Computed values

Cs$_{3}$O$_{6}$PuSr$_{2}$ (C2/m, No. 12); HSE06; calculated E$_{g}$^dir: 3.15 eV
Cu$_{2}$Yb (Imma, No. 74); r²SCAN; imaginary part of the dielectric constant due to interband transitions at 3 eV: 8.5; imaginary part of the dielectric constant due to interband transitions at 5 eV: 4.2
B$_{2}$Ir$_{5}$MgY$_{2}$ (P4/mbm, No. 127); r²SCAN; nearest-neighbour Ir–B distance: 2.21 angstrom; nearest-neighbour Y–B distance: 2.74 angstrom; nearest-neighbour Mg–Ir distance: 2.76 angstrom
IrPt$_{2}$Zn$_{4}$ (Cmmm, No. 65); r²SCAN; mean Ir Bader volume: 20.4 Å³; mean Pt Bader volume: 19.2 Å³; mean Zn Bader volume: 11.9 Å³
In$_{2}$N$_{2}$Sr (P6$_{3}$/mmc, No. 194); r²SCAN; elastic stiffness C11: 192 GPa; elastic stiffness C12: 52.0 GPa; elastic stiffness C13: 43.4 GPa; elastic stiffness C33: 229 GPa; elastic stiffness C44: 48.1 GPa
Ba$_{3}$Np$_{2}$O$_{9}$V (P$\bar{3}$m1, No. 164); r²SCAN; nearest-neighbour V–O distance: 2.00 angstrom; nearest-neighbour Np–O distance: 2.18 angstrom; nearest-neighbour Ba–O distance: 2.97 angstrom
Co$_{2}$CuNi$_{3}$ (P4/mmm, No. 123); r²SCAN; volume-normalized absorption cross section of a small nanosphere in water (400–700 nm): 14 μm²/μm³; volume-normalized absorption cross section of a small nanosphere in water (700–1350 nm): 3.5 μm²/μm³
Ga$_{2}$Y$_{3}$Zn (P$\bar{3}$m1, No. 164); r²SCAN; mean Bader effective charge Q$_{B}$ of Y: 1.46 e; mean Bader effective charge Q$_{B}$ of Zn: -1.19 e; mean Bader effective charge Q$_{B}$ of Ga: -1.59 e
Hf2PdGa (Amm2); r²SCAN; optical dielectric constant (real part, 633 nm): 0.48; dielectric loss factor ε″ at 633 nm wavelength: 18
IOU (C2/m, No. 12); r2SCAN+rVV10; m$_{e}$*: 6.60 m_e
O$_{6}$Sr$_{2}$TaY (Fm$\bar{3}$m, No. 225); r²SCAN; mean atomic volume: 14.5 Å3/atom [experiment: O6Sr2TaY (P21/c): volume = 14.04 Å³/atom (293 K, diffraction)]
BiLa$_{2}$Te (I4$_{1}$/amd, No. 141); r2SCAN+rVV10; mean atomic volume: 35.0 Å3/atom